DFT results

compound & space group & case & functional & remark & result & experiment \\
\hline
AgBiClP & R3m & two-dimensional (2D) nanosheet, layer count 1 & DFT (LDA) & - & computed smallest direct gap 0.860 eV & - \\
Ga3AlP2As2 & Cm & (010) surface, 5.9 Å film & DFT-PBEsol & - & electron affinity 5.04 eV & - \\
epsilon-H2Ti (101) & I4/mmm & 10.1-Å-thick slab & DFT-PBE & doubtful: it includes the strain energy of another functional's geometry & surface energy 1.23 J/m2 & - \\
Hg5Te6Zn & P1 & - & HSE06@PBE & - & computed band gap 0.75 eV & - \\
Al4P2AsSb & R3m & (11-20) surface, 10.1 Å film & DFT-r2SCAN & - & ionization energy 5.19 eV & - \\
Ge2Sc2Se2Te3 (010) & Cm & 8.5-Å-thick slab & DFT-PBEsol & - & computed band gap 0.84 eV & - \\
MoN (110) & I4/mmm & 4.0-Å-thick slab & DFT-PBEsol & doubtful: it includes the strain energy of another functional's geometry & surface energy 1.69 J/m2 & - \\
2H delafossite CuInO2 & - & V_O^{0}, vs. pure elements, 32 atoms/cell & MACE-MPA-0+D3(BJ) (machine-learned potential) & - & defect formation energy 4.38 eV & - \\
Ag2CsF6Rb & I422 & - & DFT-PBEsol & - & energy of formation -1.86 eV/atom & - \\
IrNiGe2 & Pmn21 & (100) surface, 7.3 Å film & DFT-PBEsol & - & density of states within about 0.2 eV of the Fermi level 0.599 states/eV per atom & - \\
O2Zr (100) & P42/nmc & 7.2-Å-thick slab & DFT-PBE & - & electron affinity 2.34 eV & O2Zr (phase not stated): electron affinity = 2.5 eV \\
GdNaSSe & R3m & - & DFT-PBEsol & - & energy of formation -1.78 eV/atom & - \\
SSeW & - & S_W^{0} in a sheet, 36-site supercell & DFT-PBEsol & doubtful & net spin moment of the cell 0.500 μB; largest spin moment on one atom 0.066 μB & - \\
S2Te2TiW & P-6m2 & - & PBE+D3(BJ) & - & lattice constant a 3.407 Å; lattice constant c 12.44 Å & - \\
AgNaO4Sc2 (010) & C2/m & 4.8-Å-thick slab & DFT-PBEsol & - & ionization energy 3.88 eV & - \\
Ga2LiPd & Fm-3m & - & DFT-PBEsol & - & lattice constant a 6.083 Å & a = 6.055 Å (diffraction) \\